With LDA, we obtain for InGaAl2N3P (Pm, #6) an enthalpy of formation of -0.7 eV/atom.
Calculations on NaKInGaF6 (F-43m) with MS1 yield an enthalpy of formation of -2.5 eV/atom.
With MACE-MPA-0 (machine-learned potential), we obtain for Zr4RhCu (Cmmm, #65) a Voigt–Reuss–Hill shear modulus of 50.17 GPa, a polycrystalline Young's modulus (Hill) of 134.3 GPa, a polycrystalline Poisson's ratio ν (Hill average) of 0.338, a longitudinal sound velocity vl (polycrystalline) of 5.199 km s⁻¹, a vt (polycrystal) of 2.572 km s⁻¹ and a θD^el of 319.9 K.
Calculations on Ni2CuSn (I4/mmm, #139) ((001) biaxial strain, ε = +2%) with SCAN+rVV10 yield a volume per atom of 13 Å3/atom. When unstrained Ni2CuSn (Fm-3m) is measured, the volume is 13.05 Å³/atom (diffraction).
With r²SCAN, we obtain for Sn2Bi2S5 (Cm, #8) an average nearest-neighbor distance around S (CN = 4) of 2.830 Å.
With PET-MAD-S 1.6 (machine-learned potential), we obtain for Au4Ag2ZnCd (I4/mmm, #139) (remark: without LO-TO splitting) a highest Γ-point phonon frequency of 167 cm^-1.
With GW (G0W0 from PBE), we obtain for rock-salt CsF (Fm-3m) a calculated minimum direct band gap of 8.614 eV.
Calculations on TiNb2CN2 (I4mm, #107) with HSE06 yield a calculated energy band gap of 0.0 eV.
With vdW-DF-C09, we obtain for WNi4 (I4/m, #87) (remark: doubtful: it includes the strain energy of another functional's geometry) an enthalpy of formation of -0.1 eV/atom.
With r²SCAN, we obtain for OsSi4P4 (P1, #1) (uniaxial strain ∥ [010]: +1.5%) a lowest optical phonon frequency at Γ (imaginary shown as negative) of 185.8 cm^-1, an ε∞ (isotropic average) of 13.17 and a long-wavelength index of refraction (isotropic average) of 3.629.
Calculations on L21 TiRu2Ge with MACE-MPA-0 (machine-learned potential) yield a lowest optical phonon frequency at Γ (imaginary shown as negative) of 212.6 cm^-1.
With PBEsol, we obtain for Ag2CdGeSeTe3 (Cm, #8) (uniaxial strain ∥ [100]: +1%) (remark: without LO-TO splitting) a highest Γ-point phonon frequency of 233 cm^-1.
With SevenNet-l3i5+D3(BJ) (machine-learned potential), we obtain for 1T-PtS2 (P-3m1, #164) (+3% (10-10) biaxial strain, out-of-plane dimension fixed) (remark: without LO-TO splitting) a highest Γ-point phonon frequency of 288 cm^-1. As measured, PtS2 (P-3m1) has a highest zone-centre phonon of 343 cm⁻¹ (film, Raman).
With PBEsol+SOC, we obtain for CoNi3Al2 (P2/m) a DOS near EF (about ±0.2 eV) of 0.834 states/eV per atom, a maximum spin magnetic moment on a single atom of 1.323 μ_B and a highest atom-resolved orbital moment mL in absolute value of 0.072 μ_B.
Calculations on B4N2PAs (R3m, #160) with HSE06 yield a calculated minimum direct band gap of 1.599 eV.
With r²SCAN, we obtain for TiW2MoSi8 (Cmmm) a crystal density of 7.538 g/cm^3, a ⟨dNN⟩ of 2.615 Å, a length of lattice vector a of 6.417 Å, a unit cell dimension b of 15.79 Å, a c of 3.202 Å and a mean Ti-site bond distance (CN = 10) of 2.624 Å.
Calculations on Pt (Im-3m) with LDA (VWN) yield a calculated energy band gap of 0.0 eV. As measured, Pt (Fm-3m) has a band gap of 0 eV (a metal, no gap).
Calculations on Pb4MgTeSe4 (I4/m, #87) (lattice fixed to that of Pb4CdTeSe4) with PET-OMAD-S (machine-learned potential) yield a lowest optical phonon frequency at Γ (imaginary shown as negative) of 32.80 cm^-1.
With MACE-MPA-0 (machine-learned potential), we obtain for BaAg2SnS4 (I222) (remark: without LO-TO splitting) a highest Γ-point phonon frequency of 322 cm^-1.
Calculations on CdHgZn2Se4 (P-42m, #111) (lattice fixed to that of CdHgZn2S4) with HSE06 yield a calculated energy band gap of 1.7 eV.
With LDA, we obtain for Sc2AsO2 (I4/mmm, #139) an enthalpy of formation of -2.9 eV/atom.
With r²SCAN, we obtain for Sr2GeSiN4 (I-4, #82) (remark: without LO-TO splitting) a highest Γ-point phonon frequency of 861 cm^-1.
Calculations on SnSi3 (P-4m2, #115) (at 2 GPa) with PBEsol yield a volume per atom of 23 Å3/atom.
With HSE06, we obtain for Sr2SnS4 (P2_1/m, #11) a conduction-band effective mass of 0.40 m0.
With r²SCAN, we obtain for orthorhombic ZnSiN2 (Pna2_1, #33) (under +1.8% shear between [001] and [100]) a low-frequency dielectric constant of 9.
With PET-OMAD-S (machine-learned potential), we obtain for La3GeS2 (P-3m1, #164) a volume per atom of 27 Å3/atom.
With SevenNet-l3i5 (machine-learned potential), we obtain for LaNaOTe (P4/nmm) an incompressibility of 48 GPa.
With LDA, we obtain for Ni2Cu2Ge (P-3m1, #164) (lattice fixed to that of Ni2Zn2Ge) a DOS near EF (about ±0.2 eV) of 0.578 states/eV per atom.
With PBEsol, we obtain for CsPSO2 (Immm, #71) (remark: doubtful: the cell and its end members may not have kept one structure) a mixing enthalpy with respect to Immm CsPS3 and Immm CsPO3 of 71.31 meV per atom.
Calculations on CaZrB4 (P6/mmm) with HSE06 yield a stiffness matrix element C33 of 347.6 GPa, a stiffness matrix element C44 of 141.4 GPa, a polycrystalline Poisson's ratio ν (Hill average) of 0.138, a longitudinal sound velocity vl (polycrystalline) of 9.570 km s⁻¹, a vt (polycrystal) of 6.201 km s⁻¹ and a θD^el of 907.1 K.
Calculations on MnFeF6 (R-3, #148) with PBEsol (remark: not the ground state; without LO-TO splitting) yield a highest Γ-point phonon frequency of 525 cm^-1.
With r2SCAN+D3(BJ), we obtain for SnPt2S2TeSe3 (Cm) a calculated energy band gap of 0.4 eV.